| Compound | Symmetry | Case | Functional | Remark | Theoretical E_gap [eV] | measured |
|---|---|---|---|---|---|---|
| monoclinic CuAl2Cl7 | Cc, monoclinic | - | HSE | - | 4.85 | - |
| triclinic Mn2FeO6 | P1, triclinic | - | r²SCAN+U | - | 0.60 | - |
| Cu3MoO6 | P1 | - | HSE | - | 2.76 | - |
| tetragonal LiScO2 | I41/amd, tetragonal | - | HSE | - | 5.82 | - |
| B2 CoGa | Pm-3m | - | r²SCAN | - | 0.00 | - |
| ZnBe2O3 | Cc | - | r²SCANh | - | 5.33 | - |
| tetragonal MgBeTe2 | I-42d, tetragonal | - | HSEsol | - | 2.71 | - |
| NaBaCu | P-3m1 | - | r²SCAN | - | 0.00 | - |
| tetragonal HfOTe | P4/nmm, tetragonal | - | GGA-PBE | - | 0.96 | - |
| CuIn3As2Se2 | Pm | - | r²SCAN+rVV10 | - | 0.00 | - |
| half-Heusler YPdBi | - | - | GGA-PBE | - | 0.00 | band gap = 0.1 eV (4.6 K, scanning tunnelling spectroscopy) |
| tetragonal NaCrTe | P4/nmm, tetragonal | - | r²SCAN | - | 0.40 | - |
| rhombohedral Pb2ScPaO6 | R3, rhombohedral | - | HSE | - | 3.82 | - |
| cubic KSr3GeCl3 | I4132, cubic | - | HSEsol | - | 0.68 | - |
| B1 NdS | - | - | GGA-PBE | 4f levels left out | 0.00 | band gap = 0 eV (NaCl type, a metal, no gap) |
| wurtzite GaP | - | - | GW (G0W0 from r²SCAN) | - | 2.32 | GaP (P63mc): band gap = 2.19 eV (nanostructure, film, 10 K, photoluminescence excitation) |
| tetragonal Sc2Co2Pb | P4/mbm, tetragonal | non-spin-polarized | r²SCAN | - | 0.00 | - |
| KBa2InO4 | I-42m | - | r²SCANh | - | 4.07 | - |
| PdAuSn8 | C222 | - | r²SCAN | - | 0.00 | - |
| monoclinic AgAuF9 | Cm, monoclinic | - | GGA-PBE | - | 0.00 | - |
| orthorhombic RbSbB2O6 | Pmn21, orthorhombic | - | r²SCAN | - | 3.70 | - |
| orthorhombic HfNiGa | Pnma, orthorhombic | - | r²SCAN | - | 0.00 | - |
| alpha-TiNBr | - | - | HSE | - | 1.60 | - |
| sulvanite Cu3NbTe4 | P-43m, cubic | - | HSE | - | 1.58 | - |
| rhombohedral AlH3 | R-3c, rhombohedral | - | HSE | - | 3.52 | optical gap = 3.72 eV (powder, UV-vis diffuse reflectance absorption edge) |
| cubic Sr2ScUO6 | Fm-3m, cubic | - | r²SCAN | - | 1.97 | - |
| CoMnPN3 | P21 | - | HSE | - | 3.01 | - |
| cubic Co2OsSi | F-43m, cubic | - | r²SCAN | - | 0.00 | - |
| LiBO2 | P21 | - | r²SCANh | - | 6.95 | LiBO2 (P21/c): optical gap = 7.56 eV (vacuum-UV transmission cutoff) |
| cubic CaSO4 | P-43m, cubic | - | HSE | - | 7.32 | - |
| γ-MnS | P63mc, hexagonal | - | HSE | - | 3.94 | - |
| monoclinic Fe2Se3 | Cc, monoclinic | - | r²SCAN | - | 0.70 | - |